Computed values

* Ba2SnBi5 (space group I4mm): PET-OMat-S (machine-learned potential) (remark: without LO-TO splitting) top optical phonon 104 cm⁻¹
* Al8 Ir1 Pt4 Rh1 (space group #10): HSE03 density of states within about 0.4 eV of the Fermi level 0.126 states/eV per atom
* Cr8Ru (space group I4/mmm), -3% biaxial strain in the (001) plane: r²SCAN lattice constant a 8.293 Å, lattice constant c 2.904 Å, density 8.597 g/cm³, mean distance to the nearest neighbour 2.386 Å, shortest distance from Ru to its first shell of neighbours 2.490 Å, longest distance from Ru to its first shell of neighbours 2.904 Å
* Al3 Ga2 P8 Sc3 (space group #35), +1.6% biaxial strain in (001), no Poisson relaxation: TPSS mean electron mass 0.35 electron masses
* Sc2 Se1 (space group #186): MS-B86bl volume 23.1 Å³ per atom
* Ge4 Ir5 Ru1 Ta2 (space group #139), constrained to the Ta₂Ir₅RuSi₄ lattice: HISS (remark: doubtful) density of states within about 0.4 eV of the Fermi level 0.220 states/eV per atom
* Pt2Ni (space group Cmcm): AM05 (remark: doubtful: it includes the strain energy of another functional's geometry) energy of formation -0.06 eV per atom
* Al1 C1 Cr1 Ti1 (space group #164): r²SCAN energy of formation -0.43 eV per atom
* Fe1 La1 O6 Sn1 Sr1 (space group #7): r²SCAN (remark: not the ground state; doubtful) hole mass (harmonic mean over directions) 1.125 m_e
* Nb1 Rh8 (space group #139): PET-OMat-S (machine-learned potential) volume 14.4 Å³ per atom
* CuCrS2 (space group R3m): LDA density of states within about 0.2 eV of the Fermi level 0.471 states/eV per atom, mean Fermi velocity 3.455 10⁵ m/s, spin polarisation near the Fermi level 94.42 %, largest spin moment on one atom 3.235 μB [expt.: ordered moment = 2.37 μB (for Cr, by neutron diffraction)]
* sulfur dioxide (space group #136): RPA@r2SCAN energy of formation 0.22 eV per atom
* Cr2 Ge1 Mo1 (space group #40), -3% equibiaxial strain in (010): MS2 calculated band gap 0.00 eV
* Hg2 S1 Te1 (space group #1), under uniaxial strain of +2.4% in the [100] direction: r²SCAN calculated band gap 0.94 eV
* Au3 Mn1 (space group #139): MS-B86bl (remark: not the ground state) net moment 1.13 μB per atom
* In3 Rh4 Sc1 (space group #47): PET-OMat-S (machine-learned potential) lowest optical phonon at the zone centre (negative if imaginary) 81.30 cm⁻¹